Simulation summary

GGA-PBEsol gives SnSi2Ge3 (P3m1) a unit-cell edge length a of 4.049 Å, a lattice constant c of 9.956 Å, a density of 4.615 g/cc, a mean nearest-neighbour (NN) spacing of 2.431 Å, a smallest first-neighbour distance of germanium of 2.383 Å and a longest Ge–neighbour distance in the first coordination sphere of 2.640 Å.
GGA-PBE gives ZrTiV2Co4Si4 (Pm, #6) (-2% isotropic strain within the (001) plane) a unit-cell edge length a of 6.013 Å, a b lattice parameter of 3.586 Å, a lattice constant c of 7.060 Å, a density of 6.426 g/cc, a mean nearest-neighbour (NN) spacing of 2.353 Å and a smallest first-neighbour distance of silicon of 2.221 Å.
GGA-PBE gives NbWSi4 (C2/m, #12) (+1.5% isotropic strain within the (100) plane) a unit-cell edge length a of 8.641 Å, a b lattice parameter of 3.305 Å, a lattice constant c of 6.614 Å, a density of 7.397 g/cc, a mean nearest-neighbour (NN) spacing of 2.654 Å and a smallest first-neighbour distance of silicon of 2.646 Å.
r²SCAN gives Pb3HfZrTiO9 (P3m1) (+2% biaxial strain in the (0001) plane) a unit-cell edge length a of 5.883 Å, a lattice constant c of 7.060 Å, a density of 8.501 g/cc, a mean nearest-neighbour (NN) spacing of 2.088 Å, a smallest first-neighbour distance of titanium of 1.921 Å and an out-of-plane strain normal to (0001) of -1.425 %.
PBE+U predicts that Rb2MnNiF6 (R3m, #160) has a unit-cell edge length a of 6.094 Å and a lattice constant c of 30.15 Å.
GGA-PBEsol gives Sc3YB2N6 (Cm) (-3% biaxial strain in the (100) plane) a unit-cell edge length a of 12.37 Å, a b lattice parameter of 3.526 Å, a lattice constant c of 7.791 Å, a density of 3.284 g/cc, a mean nearest-neighbour (NN) spacing of 1.675 Å and a smallest first-neighbour distance of boron of 1.322 Å.
PBE+U gives Tb5Gd3Ni2Ag2 (F-43m, #216) a unit-cell edge length a of 13.45 Å.
GGA-PBE gives K (Im-3m) (at 3 GPa) a unit-cell edge length a of 4.629 Å, a density of 1.309 g/cc, a mean nearest-neighbour (NN) spacing of 4.009 Å, a smallest first-neighbour distance of potassium of 4.009 Å, a longest K–neighbour distance in the first coordination sphere of 4.009 Å and a volume change of -32.70 %. When K (bcc, Im-3m) at ambient pressure is measured, a = 5.247 Å and the density is 0.86 g/cm³.
GGA-PBEsol predicts that PdNiSi2 (Pmc21, #26) has a unit-cell edge length a of 3.376 Å, a b lattice parameter of 5.839 Å, a lattice constant c of 5.346 Å, a density of 6.974 g/cc, a mean nearest-neighbour (NN) spacing of 2.326 Å and a smallest first-neighbour distance of palladium of 2.393 Å.
PBE+D3(BJ) predicts that Mo2V2S7Se (P3m1, #156) has a unit-cell edge length a of 3.162 Å, a lattice constant c of 23.88 Å, a density of 4.796 g/cc and a mean nearest-neighbour (NN) spacing of 2.382 Å.
GGA-PBEsol predicts that Sc4RuZnGa2 (R-3m, #166) (uniaxial [0001] strain of -0.75%) has a unit-cell edge length a of 4.631 Å, a lattice constant c of 22.43 Å, a density of 5.810 g/cc, a mean nearest-neighbour (NN) spacing of 2.775 Å, a smallest first-neighbour distance of scandium of 2.739 Å and a longest Sc–neighbour distance in the first coordination sphere of 3.250 Å.
PBE+D3(BJ) gives trigonal Se (pressurized to 2 GPa) a unit-cell edge length a of 3.920 Å, a lattice constant c of 5.153 Å, a density of 5.738 g/cc, a mean nearest-neighbour (NN) spacing of 2.459 Å, a smallest first-neighbour distance of selenium of 2.459 Å and a longest Se–neighbour distance in the first coordination sphere of 2.459 Å. Experimentally, Se (P3121) at ambient pressure has a = 4.364 Å (300 K). Experimentally, Se (metallic, P3121) at ambient pressure has a density of 4.79 g/cm³ (298 K).
GGA-PBEsol gives NaTiNI (R3m, #160) a unit-cell edge length a of 3.415 Å, a lattice constant c of 21.14 Å, a density of 4.939 g/cc and a mean nearest-neighbour (NN) spacing of 2.424 Å.
PBE+U gives LiCrP2O7 (P21, #4) a unit-cell edge length a of 4.867 Å, a b lattice parameter of 8.178 Å, a lattice constant c of 7.000 Å and a conventional unit-cell parameter β of 108.4 degrees. Measurements on it find a = 4.787, b = 8.005, c = 6.909 Å (single crystal, 296 K, single-crystal X-ray diffraction, on the paper's own axes).
GGA-PBE gives AgCuS (Cmcm) (-1.5% biaxial strain in the (001) plane) a unit-cell edge length a of 3.914 Å, a b lattice parameter of 6.735 Å, a lattice constant c of 8.580 Å, a density of 5.976 g/cc, a mean nearest-neighbour (NN) spacing of 2.310 Å and a smallest first-neighbour distance of copper of 2.242 Å. As measured, AgCuS (Cmcm) has a = 4.06, b = 6.66, c = 7.99 Å (diffraction, on the paper's own axes). As measured, unstrained AgCuS (stromeyerite, Cmcm) has a density of 6.26 g/cm³ (from X-ray cell).
GGA-PBEsol predicts that SrTl (Pm-3m, #221) has a unit-cell edge length a of 4.024 Å, a density of 7.441 g/cc, a mean nearest-neighbour (NN) spacing of 3.485 Å, a smallest first-neighbour distance of thallium of 3.485 Å and a longest Tl–neighbour distance in the first coordination sphere of 3.485 Å. Experimentally, it has a = 4.02 Å (B2).